DFT results

Calculations on orthorhombic MgB4 (Pnma, No. 62) with HSE yield a largest principal value of the lattice thermal conductivity tensor at 300 K (HSE06, phonon BTE) of 17.83 W m⁻¹ K⁻¹.

Calculations on the (111) surface of Sc2Zr2O7 (C2/m) with r²SCAN yield a surface energy of 0.96 J m-2.

Calculations on BaGe2P2 (P42mc) with Boltzmann equation in r2SCAN yield a r2SCAN BTE coherent share of κ_lat at 300 K of 6.55 %, a lattice thermal conductivity anisotropy κ_max/κ_min at 300 K (r2SCAN) of 1.01, a lattice thermal conductivity along the least conductive direction at 300 K (r2SCAN) of 2.26 W m⁻¹ K⁻¹, a mean relative phonon linewidth at 300 K (r2SCAN) of 1.8 % and a Tr(κL)/3 at 300 K from DFT (r2SCAN) and the Boltzmann transport equation of 2.26 W m⁻¹ K⁻¹.

With BSE on r2SCAN, we obtain for Sn2OF5 (C2/m) a X-ray linear dichroism (XLD) at the fluorine K edge of 1.76 Mb and a BSE core-exciton binding energy of the first F K-edge peak of 1.6 eV.

Calculations on the (114) surface of BeCdSn2Sb4 (I-42m) with r2SCAN+rVV10 yield a surface energy of 0.68 J m-2.

Calculations on trigonal Na3ScBr6 (P-31c, No. 163) with r²SCAN yield a lattice thermal conductivity along the most conductive direction at 300 K (BTE, r2SCAN) of 0.58 W m⁻¹ K⁻¹.

With r²SCAN, we obtain for zircon-type ThGeO4 a V/N of 14.4 A^3/atom. As measured, it has a volume of 14.24 Å³/atom (diffraction).

With r²SCAN, we obtain for triclinic Cs2Li2GeO4 (P-1, No. 2) a shear elastic modulus of 20 GPa and a modulus of elasticity of 52 GPa.

With rev-vdW-DF2, we obtain for monoclinic Ba5YO6 (C2/m, No. 12) a theoretical density of 6.21 g/cm³, an energy relative to competing phases of 17 meV per atom and a total DOS at the Fermi energy of 0.17 per eV per atom.

With r2SCAN+rVV10, we obtain for tetragonal ordered Mg0.5Hg0.5Se (I-42d, No. 122) (remark: without LO-TO splitting) a top zone-centre optical mode of 295 cm⁻¹.

With r2SCAN+rVV10, we obtain for orthorhombic MgIn2GeN4 (Pmn2_1, No. 31) a ΔEf of -0.46 eV/atom.

With r²SCAN, we obtain for orthorhombic ScPtGe (Pnma, No. 62) a bulk modulus of 148 GPa.

Calculations on K2Cu3Ge5O14 (P-1) with r2SCAN+U yield a magnetic moment per atom of 0.00 μB per atom.

Calculations on trigonal ordered Mg0.2Zn0.8O (P3m1, No. 156) with r2SCAN, for one domain at 0 K yield an abs(d33) of 13.2 pC/N.

With HSE, we obtain for hexagonal Na6ZnO4 (P6_3mc, No. 186) a calculated bandgap energy of 3.15 eV.

With r²SCAN, we obtain for orthorhombic CuGeAsS (Pca2_1, No. 29) a V/N of 20.1 A^3/atom.